Task: estimate the DFT (PBEsol) result for CdO in Fm-3m.
Answer: a 4.707 Å, calculated density 8.178 g/cc, average nearest-neighbor distance ⟨dNN⟩ 2.354 Å and mean nearest-neighbour (NN) distance of cadmium for a coordination number of 6 2.354 Å
Experiment gives it a = 4.695 Å (rock salt, X-ray diffraction) and a density of 8.15 g/cm³ (293 K, crystalline).

Q: What does DFT (PBEsol) give for monoclinic As2BaMg2 in C2/m?
A: The a is 7.730 Å, the b lattice parameter is 4.465 Å, the c-axis lattice parameter is 7.655 Å, the calculated density is 4.221 g/cc, the average nearest-neighbor distance ⟨dNN⟩ is 2.822 Å and the mean nearest-neighbour (NN) distance of arsenic for a coordination number of 4 is 2.704 Å.

Task: estimate the DFT (PBEsol) result for cubic potassium tantalum oxide.
Answer: a 3.990 Å, calculated density 7.006 g/cc, average nearest-neighbor distance ⟨dNN⟩ 2.160 Å, d_min(Ta–first shell) 1.995 Å and maximum first-shell bond length around tantalum 1.995 Å
When it is measured, a = 3.988 Å (298 K, diffraction) and the density is 7.013 g/cm³ (perovskite type, X-ray cell volume).

Task: estimate the DFT (PBEsol) result for InGaN2 in P-4m2 (+1% biaxial strain in the (110) plane).
Answer: a 3.335 Å, c-axis lattice parameter 4.834 Å, calculated density 6.568 g/cc, average nearest-neighbor distance ⟨dNN⟩ 2.020 Å, d_min(Ga–first shell) 1.978 Å and maximum first-shell bond length around gallium 1.978 Å